Computed values

SiGe (Pmma) by PET-OMat-S (machine-learned potential) (remark: without LO-TO splitting) → top optical phonon 469 cm-1; vs measured: Si0.5Ge0.5 (diamond-type random alloy, Fd-3m): highest zone-centre phonon = 490 cm⁻¹ (film, 300 K, Raman scattering)
Hf$_{2}$SSe$_{3}$, ultrathin sheet, biaxial in-plane strain ε = +3% by CHGNet 0.3.0 (machine-learned potential) (remark: without LO-TO splitting) → top optical phonon 227 cm-1